NbWS2Se2 (No. 25)
functional: PBE+D3(BJ)
calculated energy band gap: 0.00 eV

diamond cubic Si (Fd-3m), (110) surface, 3.8 Å film, hydrogen-capped
functional: revTPSS
calculated energy band gap: 2.21 eV
measured: bulk Si (diamond cubic, Fd-3m): band gap 1.12 eV (300 K, absorptance spectroscopy with Tauc analysis)

ordered RuP0.5As0.5 (No. 26), (010)-oriented surface, 19.4 Å thick
functional: vdW-DF-cx
calculated energy band gap: 0.00 eV

CsSc3Au2Te6 (No. 12), (110)-oriented surface, 4.0 Å thick
functional: LDA
calculated energy band gap: 0.76 eV